Computed values

Q: What does r²SCAN+rVV10 give for Ti$_{2}$SiN$_{4}$ (space group P2$_{1}$/c, #14)?
A: The magnetization M is 0.0 Bohr magnetons per atom.

Task: estimate the DFT-r2SCAN result for MgF2 (space group Pbcn).
Answer: G 53 GPa and modulus of elasticity 136 GPa
When MgF2 (P42/mnm) is measured, the shear modulus is 54.7 GPa (298 K, ultrasonic pulse superposition) and the Young's modulus is 115 GPa.

Q: What does DFT-r2SCAN give for anatase HfO$_{2}$ (NSP calculation)?
A: The E$_{form}$ is -3.8 eV per atom.
In the lab, HfO2 (phase not stated) shows a formation enthalpy of -271.5 kcal/mol (298 K).

Task: estimate the AMSET (on r²SCAN's bands) result for Bi$_{3}$SbTe$_{6}$ (space group P2$_{1}$/m, #11).
Answer: electron drift mobility in the PV cell 43.3 cm²/Vs and μ$_{h}$ in the photovoltaic cell 26.2 cm²/Vs

Task: estimate the r²SCAN+U result for CsFeO$_{2}$ (space group I$\bar{4}$2d, #122).
Answer: calculated band-gap energy 3.7 eV

Q: What does r²SCAN+rVV10 give for YAl3S6 (space group R-3m)?
A: The E$_{form}$ is -1.3 eV per atom.

Q: What does DFT-r2SCAN give for SiTe2 (space group Ibam)?
A: The atomic volume is 38 Å^3/atom.

Q: What does r²SCAN+rVV10 give for InBS$_{3}$ (space group Cc, #9)?
A: The E$_{form}$ is -0.6 eV per atom.

Q: What does DFT-r2SCAN give for SrYGaTe4 (space group P2/c)?
A: The atomic volume is 35 Å^3/atom.

Task: estimate the DFT-r2SCAN result for the (211) facet of Os$_{2}$TaAl (space group Fm$\bar{3}$m, #225).
Answer: electron work function 4.3 eV

Task: estimate the r²SCAN+U result for VAsO$_{4}$ (space group P2$_{1}$/c, #14).
Answer: spin polarisation of the current along its most favourable direction 0.00 %, largest altermagnetic splitting between spin-up and spin-down bands 0.00 eV, average AM spin splitting 0.000 eV and stabilization energy of the best altermagnetic state over the best non-altermagnetic state -3.9 meV per magnetic atom

Task: estimate the r²SCAN+D4 result for cyclododecasulfur (S).
Answer: ρ 2.04 g/cc and energy relative to the most stable decomposition products 13 meV atom⁻¹
Experiment gives S (Pnnm) a density of 2.02 g/cm³ (cyclododecasulfur (S12), orthorhombic, single crystal, X-ray).

Task: estimate the r²SCAN+U result for Mg$_{4}$Ni$_{2}$TcO$_{8}$ (space group Pmmn, #59).
Answer: magnetization M 0.0 Bohr magnetons per atom

Task: estimate the DFT-r2SCAN result for Sr$_{3}$YRuO$_{6}$ (space group R$\bar{3}$c, #167).
Answer: G 58 GPa and modulus of elasticity 148 GPa

Q: What does DFT-r2SCAN give for Sr$_{3}$Sc$_{3}$Sb$_{4}$ (space group P2$_{1}$/m, #11)?
A: The E$_{form}$ is -1.1 eV per atom.

Q: What does PBEsol+DMFT at 600 K with a fixed double counting give for Ni$_{2}$Pd$_{3}$Ag (space group P4/mmm, #123) (double counting: fixed, kelvin: 600)?
A: The relative DMFT spectral weight of the magnetic ions at the poorer gap edge (taken as 0 for no gap or a gap set by a wide band) is 0.00 %.